First-principles data

Task: estimate the r2SCAN+rVV10 result for intermetallic CaRhBi2 in Cmcm.
Answer: net magnetization 0.00 μ_B/atom

Task: estimate the r2SCAN result for YTa3O9 in P21/m.
Answer: E_f -3.31 eV per atom

Task: estimate the PBEsol+U+V result for Ti2VO4 (titanium vanadium oxide) in C2/c (element: V).
Answer: average U value from linear response theory 6.45 eV, average metal–ligand intersite Hubbard V from linear response 0.95 eV and d character of the VBM (PBEsol+U+V) 71 %

Task: estimate the r2SCAN result for Sc4Sb3Se in R-3m.
Answer: shear elastic modulus 45 GPa and Young's modulus 111 GPa

Q: What does HSE06 give for Cu2GeTeS2 in Imm2?
A: The computed lowest direct bandgap is 1.23 eV.

Task: estimate the r2SCAN result for the point defect F_i in Nb3AlC (niobium aluminum carbide) in Cmcm.
Answer: binding energy of a single interstitial F atom 1.66 eV, lattice volume expansion due to a single fluorine interstitial 7.4 Å3 and ΔM_tot of the cell on adding one F atom 0.00 μ_B

Q: What does r2SCAN+rVV10 give for Sn2OF5 in C2/m?
A: The crystal density is 5.16 g/cm³, the signed distance to the hull of all other phases (positive above) is -13 meV/atom and the atomization energy per atom is 4.31 eV per atom.

Q: What does r2SCAN give for Fe3Ir2 in I4/mmm?
A: The net magnetization is 1.44 μ_B/atom.

Q: What does r2SCAN+U give for Nb4FeCu8Y3Sr8O32 in Imm2?
A: The E_f is -2.58 eV per atom.

Q: What does r2SCAN give for Sc4Zr3O12 in R-3?
A: The mean atomic volume is 12.1 Å^3/atom.

Task: estimate the optB88-vdW result for intermetallic Cu3Sn in Pmmn.
Answer: mean atomic volume 14.7 Å^3/atom
Experimentally, it has a volume of 14.05 Å³/atom (diffraction).

Q: What does r2SCAN+rVV10 give for O3-type NaCrS2 in R-3m?
A: The computed band gap is 1.75 eV.

Q: What does r2SCAN give for a (112)-oriented surface of Pt31RhS32 (platinum rhodium sulfide) in Immm?
A: The surface energy is 1.25 J m-2.

Q: What does r2SCAN give for a (010)-oriented surface of ZnOsO4 (zinc osmium oxide) in Cmmm?
A: The E_ads of H2O (r2SCAN) is -1.02 eV.

Q: What does the study of adsorption in HSE06 (starting from r2SCAN+rVV10's structures) give for a (102)-oriented surface of CuCd2GaTe4 (copper cadmium gallium telluride) in I-42m?
A: The O adsorption energy (HSE06) is 1.71 eV, the S adsorption energy (HSE06) is 0.63 eV and the difference in adsorption energies (O minus S) at the HSE06 level is 1.08 eV.

Q: What does HSE06, as a correction to r2SCAN+rVV10 give for AlZnON(010) surface in Pmc2_1?
A: The HSE06-calculated ionization energy (IE) is 6.69 eV and the hybrid-functional (HSE06) electron affinity at the most stable facet is 3.14 eV.

Q: What does HSE06 give for Lu17Al6OsO36 (lutetium aluminum osmium oxide) in P1?
A: The computed band gap is 2.42 eV.

Task: estimate the G0W0 from r2SCAN (with r2SCAN's spin-orbit coupling added) result for Ca3AsP2 in P-62m.
Answer: computed minimum direct band gap (G0W0+SOC) 2.00 eV and computed ΔE_g (direct minus fundamental, SOC-corrected G0W0) 0.77 eV

Task: estimate the r2SCAN result for NbSbO5 in C2/c.
Answer: OH* binding free energy ΔG_OH 2.33 eV, η_OER 1.10 V, reaction free energy of the OH* → O* step 2.16 eV and distance of the descriptor ΔG(*O) − ΔG(*OH) from 1.6 eV 0.56 eV

Q: What does r2SCAN+rVV10 give for Tl2Ca3Br8 (thallium calcium bromide) in C2/m?
A: The net magnetization is 0.00 μ_B/atom.

Q: What does r2SCAN give for LaPd2GaSi (lanthanum palladium gallium silicide) in P4/nmm?
A: The net magnetization is 0.00 μ_B/atom.

Q: What does HSE06 give for Rb2Pd3Se4 (rubidium palladium selenide) in Fddd?
A: The computed lowest direct bandgap is 1.84 eV and the computed SOC-corrected band gap is 1.66 eV.

Task: estimate the r2SCAN+rVV10 result for Ga4Al4SnSb6Te in F-43m (no spin).
Answer: mean atomic volume 29.2 Å^3/atom

Task: estimate the PET-MAD, on structures that it relaxed and DFT didn't result for intermetallic CrCoPt2(111) surface in P4/mmm (remark: on (111), C next to Cr, H to Cr and Pt).
Answer: MLIP activation barrier E_a for CH4 dissociation from the gas phase at MLIP-optimized geometries 0.22 eV, energy barrier for CH4(ads) dissociation from a machine learning force field (MLFF), with structures optimised by the same model 0.49 eV and energy of the CH4 dissociation transition state, optimised and evaluated with a machine-learned interatomic potential 0.22 eV